orthorhombic In₅Sb₄Bi in No. 44; PBEsol; volume: 35.3 Å³/atom
Ti2TaNbW4 in P2/m; PET-OMat-S (machine-learned potential); lowest optical phonon at the zone centre (negative if imaginary): 75.24 cm⁻¹
NiO in P4/nmm; rev-vdW-DF2; density of states within about 0.4 eV of the Fermi level: 0.864 states/eV per atom; shear modulus (Hill average): 33.73 GPa; Young's modulus (Hill average): 91.04 GPa; elastic constant C11: 431.3 GPa; elastic constant C12: 122.6 GPa; elastic constant C13: 42.12 GPa; vs experimental value: NiO (Fm-3m): shear modulus = 90.77 GPa (single crystal, 298 K), Young's modulus = 231.9 GPa (single crystal, 298 K)
rhombohedral InCrO₃ in No. 161; WC; net moment: 0.60 μB/atom
zinc-blende BN; PBE; static permittivity: 7.0; vs experimental value: static permittivity = 7.1 (zincblende)
trigonal ordered Sn₁.₅Ge₀.₅C in No. 156; rev-vdW-DF2; volume: 20.1 Å³/atom
orthorhombic IrCuAl in No. 69; LDA; density of states within about 0.2 eV of the Fermi level: 0.495 states/eV per atom
monoclinic AsB₃O₆ in No. 5, uniaxially strained by +2% along [001]; LDA; mean electron mass: 1.30 m_e
CuAu-ordered GaAlN2 in P-4m2, -1.5% biaxial strain in the (110) plane; GW (G0W0 from PBE); calculated smallest direct gap: 4.129 eV
AuNiO2 in P63/mmc; RPBE (remark: doubtful); volume: 12.1 Å³/atom
hexagonal TiMoN₂ in No. 187; PBE; density of states within about 0.2 eV of the Fermi level: 0.606 states/eV per atom; mean Fermi velocity: 2.506 10⁵ m/s
BaTi3O6 in P4/mmm; MACE-MPA-0 (machine-learned potential) (remark: without LO-TO splitting); top optical phonon: 728 cm-1